TPSS gives SrIr2Si2 (space group I4/mmm) an atomic volume of 17.7 Å^3/atom.
DFT-HSE06 predicts that SrAg5 (space group P6/mmm) (+3% biaxial strain in the (11-20) plane, other dimensions held) (remark: without LO-TO splitting) has an ω_max(Γ) of 152 cm-1.
PBE0 predicts that BaPdO3 (space group P63/mmc) (remark: doubtful: it includes the strain energy of another functional's geometry) has a total energy with respect to the P63mc structure of 13.18 meV atom⁻¹.
DFT-HSE06 gives ScBN2 (space group P2/m) a calculated energy band gap of 0.00 eV.
DFT-HSE06 gives Ga3AlBP5 (space group R3m) (uniaxially strained by -1.5% along [11-20]) an atomic volume of 18.5 Å^3/atom.
DFT-r2SCAN predicts that YSc3O8 (space group Cm) ((010) in-plane biaxial strain of -1.6%) has a calculated direct gap Eg,dir of 4.207 eV.
SevenNet-l3i5 (machine-learned potential) predicts that rocksalt barium oxide (space group Fm-3m) has an atomic volume of 22.1 Å^3/atom.
DFT-PBEsol gives Ag4Al3 (space group Immm) (+2% biaxial strain in the (001) plane, other dimensions held) a min. optical phonon freq. at Γ (imag. as negative) of 48.23 cm-1.
rev-vdW-DF2 predicts that iron vanadate (FeVO4) (space group F222) has a DOS near EF (about ±0.4 eV) of 0.278 states/eV per atom and a highest spin moment of any atom of 3.438 μB. As measured, FeVO4 (P-1) has an ordered moment of 4.51 μB (for Fe, the largest of three sites, along the ellipse's major axis, at 2 K, by neutron diffraction).
DFT-PBEsol predicts that RbGeSbBr6 (space group P312) (uniaxially strained by +2% along [0001], zero transverse strain) has an E(ε) − E(0) of 0.439 meV atom⁻¹ and a σ_uniaxial (tensile > 0) of 0.186 GPa.
DFT-PBEsol gives Y2InGe (space group Amm2) a bulk modulus K of 75 GPa.
DFT-r2SCAN gives Pb4SeS2Te (space group C2/m) a largest normal-mode wavenumber at the simulation cell's Brillouin-zone center of 183.1 cm-1 and a ΔE_mix vs. C2/m Pb4S3Te and C2/m Pb4Se3Te of -1.844 meV atom⁻¹.
DFT (LDA) gives Bi2OTe2 (space group C2/m) (remark: doubtful: it includes the strain energy of another functional's geometry) an enthalpy of formation of -0.55 eV/atom.
rVV10 predicts that boron nitride (BN) (space group P-6m2) (uniaxially strained by +0.5% along [0001]) has an E(ε) − E(0) of 0.032 meV atom⁻¹ and a σ_uniaxial (tensile > 0) of 0.179 GPa.
DFT-PBEsol predicts that Hf2N2S (space group P63/mmc) has a C13 of 108.0 GPa, a C33 of 284.9 GPa, a C44 of 87.29 GPa, a ν_VRH of 0.309, a longitudinal sound velocity vl (polycrystalline) of 5.397 km/s and a transverse elastic wave velocity in the polycrystal of 2.835 km/s.
PET-OMAD-S (machine-learned potential) predicts that HgZnSe2 (space group P3m1) has an enthalpy of formation of -0.41 eV/atom.
DFT-HSE06 gives Li5CuO4 (space group C2/m) a min. optical phonon freq. at Γ (imag. as negative) of 262.8 cm-1.
DFT-PBEsol gives RuAu (space group Fddd) a lattice constant a of 5.506 Å, a lattice parameter b of 5.513 Å, a length of lattice vector c of 7.903 Å, a mass density of 16.50 g/cc, a mean nearest-neighbor separation of 2.753 Å and an avg. distance from Ru to its 12 NNs of 2.768 Å.
MS-B86bl gives Ta2W2Mo (space group C2/m) a calculated energy band gap of 0.00 eV.
PET-MAD-S 1.6 (machine-learned potential) predicts that Cs3KRb2Au3F3 (space group Cm) has a min. optical phonon freq. at Γ (imag. as negative) of 30.51 cm-1.
r2SCAN+SOC gives C15 TaV2 (uniaxially strained by -3% along [110]) a DOS near EF (about ±0.2 eV) of 1.235 states/eV per atom, an E(ε) − E(0) of 4.681 meV atom⁻¹ and a σ_uniaxial (tensile > 0) of -3.668 GPa.
DFT-PBEsol gives Na3CdF6 (space group R3) a C44 of 17.64 GPa, a ν_VRH of 0.336, a longitudinal sound velocity vl (polycrystalline) of 4.205 km/s, a transverse elastic wave velocity in the polycrystal of 2.091 km/s and a θD from elastic constants of 288.2 K.
r2SCAN+D3(BJ)-ATM gives BaTiP2S8 (space group P-3) (remark: doubtful) an average high-frequency dielectric constant of 8.864 and an orientationally averaged refractive index in the long-wavelength limit of 2.977.
DFT-PBEsol predicts that CsAg2TlCl4 (space group P2/m) has an atomic volume of 26.4 Å^3/atom.
optB88-vdW predicts that BaPdGe3 (space group I4mm) (at a pressure of 2 GPa) has an atomic volume of 22.6 Å^3/atom.
r2SCAN+rVV10 gives ordered ZrS1.5Te0.5 (space group P3m1) a min. optical phonon freq. at Γ (imag. as negative) of 20.95 cm-1.
HSEsol predicts that Mg4Bi2O (space group I4/mmm) has a CBM effective mass of 0.22 m0.
DFT (LDA) gives ordered In0.5Al0.5S (space group Pnma) a directional harmonic mean hole mass ⟨1/mh*⟩⁻¹ of 0.482 m0.
AM05 gives Zn3Se2Te (space group Imm2) (remark: doubtful) an average high-frequency dielectric constant of 7.971 and an orientationally averaged refractive index in the long-wavelength limit of 2.823.
DFT (LDA) gives ordered Na0.5Li0.5O (space group P63/mmc) a θD from elastic constants of 644.7 K.
DFT-r2SCAN gives RuNi3Al4 (space group P4/mmm) (remark: without LO-TO splitting) an ω_max(Γ) of 401 cm-1.
DFT-HSE06 gives cobalt distannide (CoSn2) (space group I4/mcm) (uniaxially strained by +1.5% along [110]) a calculated energy band gap of 0.00 eV.